Computed values

GGA-PBE run on rhombohedral Sc2InGaO6 (R3), neutral missing Sc atom (v_Sc) (site 1 of 2), 40-atom host supercell finished: calculated maximum gap around the Fermi energy = 2.900 eV, calculated E_gap (HOMO-LUMO) = 0.123 eV
GGA-PBEsol run on orthorhombic HfTiN2Cl2 (Pmm2), neutral missing N atom (v_N) (site 1 of 2), 24-atom host supercell (remark: doubtful: the moment doesn't fit the electron count, so bands are partly filled on this k-mesh) finished: calculated maximum gap around the Fermi energy = 1.379 eV, calculated E_gap (HOMO-LUMO) = 0.000 eV
WC run on β-Ge3N4, C replacing N (C_N) (site 1 of 2), 1 of 16 replaced finished: calculated maximum gap around the Fermi energy = 0.899 eV, calculated E_gap (HOMO-LUMO) = 0.570 eV
LDA run on orthorhombic ordered Mo0.25W0.75S2 (Imm2), neutral missing S atom (v_S) (site 4 of 4), 24-atom host supercell finished: calculated maximum gap around the Fermi energy = 0.254 eV, calculated E_gap (HOMO-LUMO) = 0.254 eV [observed: Mo0.25W0.75S2 (alloy, P63/mmc): band gap = 2.27 eV (1 layer, 300 K, scanning tunnelling spectroscopy)]